At the LDA level, TaNb2Mo2Rh [I4mm, tetragonal] (at 4 GPa) shows a calculated bandgap of 0.00 eV.
At the r2SCAN level, Li4CdN2 [R-3m, rhombohedral] shows a calculated bandgap of 0.90 eV.
According to PBEsol, Ba3LaC4 [I4/mmm, tetragonal] (on the lattice of Ba3LaO4) has a calculated bandgap of 0.00 eV.
Experimentally, Mg0.5Zn0.5O (alloy) has a band gap of 4.5 eV (film). According to MN12-SX, MgZnO2 [Pmmn] (+3% biaxial strain in the (100) plane, other dimensions held) has a calculated bandgap of 3.98 eV.
At the DD-r²SCANH level, hafnium germanate (HfGeO4) [Cmmm, orthorhombic] (+1% biaxial strain in the (001) plane) shows a calculated bandgap of 4.15 eV.
According to AM05, Mg2SnS3O [Cm] has a calculated bandgap of 0.44 eV.
Experiment gives PbSe0.5Te0.5 (alloy, Fm-3m) a band gap of 0.3 eV (300 K, optical gap). According to r²SCAN+SOC, ordered PbSe0.5Te0.5 [P-6m2, hexagonal] has a calculated bandgap of 0.16 eV.
According to LDA, FeGaGe [P4/nmm, tetragonal] has a calculated bandgap of 0.00 eV.
Experiment gives unstrained CdS (sphalerite, F-43m) a band gap of 2.4 eV. According to HISS, zinc-blende CdS [F-43m] (+2% uniaxial strain along [001], other dimensions held) has a calculated bandgap of 2.50 eV.
When unstrained WB (Cmcm) is measured, the band gap is 0 eV (a metal, no gap). At the HSE06 level, β-tungsten monoboride (-0.5% uniaxial strain along [001]) shows a calculated bandgap of 0.00 eV.
At the r2SCAN level, Ti2AgAl3 [Cmmm, orthorhombic] shows a calculated bandgap of 0.00 eV.
According to MS1, ordered Cd0.8Hg0.2Se [I-4, tetragonal] has a calculated bandgap of 0.56 eV.
According to MS1, Sn2Ge2SSe3 [Pm, monoclinic] (+3% biaxial strain in the (001) plane, other dimensions held) has a calculated bandgap of 1.15 eV.
At the r2SCAN level, In2Al2P3As [R3m] (+3% biaxial strain in the (0001) plane, other dimensions held) shows a calculated bandgap of 1.14 eV.
According to GLLB-SC, InGaAl4P6 [P3m1, trigonal] (-1% biaxial strain in the (0001) plane) has a calculated bandgap of 1.91 eV.
At the PBEsol+D3 level, SrMgCu2Ge2 [P-3m1, trigonal] shows a calculated bandgap of 0.00 eV.
At the HSE06 level, CaCdSe2 [P4/mmm, tetragonal] (remark: doubtful) shows a calculated bandgap of 0.35 eV.
At the HSE06 level, Rb2InBiI6 [R3, rhombohedral] (at 1 GPa) shows a calculated bandgap of 1.28 eV.
According to r2SCAN, Mn6Bi3Se2S [C2/m, monoclinic] (remark: not the ground state) has a calculated bandgap of 0.00 eV.
At the OFR2 level, TiPdAl [P63/mmc] (-1% biaxial strain in the (0001) plane) shows a calculated bandgap of 0.00 eV.